DFT results

Ti4SiC [Imma]; PBE; formation energy: -0.31 eV atom⁻¹
ZnCdMg2O4 [P4mm]; PBE (remark: doubtful: it includes the strain energy of another functional's geometry); formation energy: -1.82 eV atom⁻¹
Ru5Pt [Pmmm]; PET-OMat-S (machine-learned potential); formation energy: 0.06 eV atom⁻¹
In3TiO6 [R3]; PBE; formation energy: -1.86 eV atom⁻¹
V2Se5 [I4/mmm]; MS2 (remark: doubtful: it includes the strain energy of another functional's geometry); formation energy: -0.10 eV atom⁻¹
MnSnS2 [C2/m]; PBE; formation energy: -0.42 eV atom⁻¹
Ti2CaSrO6 [Fm-3m]; PW91; formation energy: -3.39 eV atom⁻¹
Cd3PbSe4 [Amm2]; PBEsol; formation energy: -0.45 eV atom⁻¹
AlGaBN3 [P3m1]; PET-MAD-S 1.6 (machine-learned potential); formation energy: -0.90 eV atom⁻¹
TiHfPb2O6 [P4/mmm]; PBEsol (remark: doubtful); formation energy: -2.42 eV atom⁻¹
Ni4SiGe3 [Pm]; MACE-MPA-0 (machine-learned potential); formation energy: -0.35 eV atom⁻¹
CuSe [P6_3mc]; revTPSS; formation energy: 0.02 eV atom⁻¹ [measured: CuSe (P63/mmc): formation enthalpy = -39.5 kJ/mol (powder, 298.15 K, calorimetry)]
Re3TaS4Te4 [R3m]; r2SCAN; formation energy: -0.55 eV atom⁻¹
MgPt [P213]; LAK (remark: doubtful: it includes the strain energy of another functional's geometry); formation energy: -0.78 eV atom⁻¹ [measured: formation enthalpy = -157 kJ/mol (give or take 0.022, at 298 K, by solution calorimetry)]
TaNbVN3 [P-6m2], P-6m2 order with 0% unlike pairs; PET-MAD-S 1.6 (machine-learned potential); formation energy: -1.32 eV atom⁻¹
Nb3TaSe8 [P2/m]; r2SCAN; formation energy: -0.79 eV atom⁻¹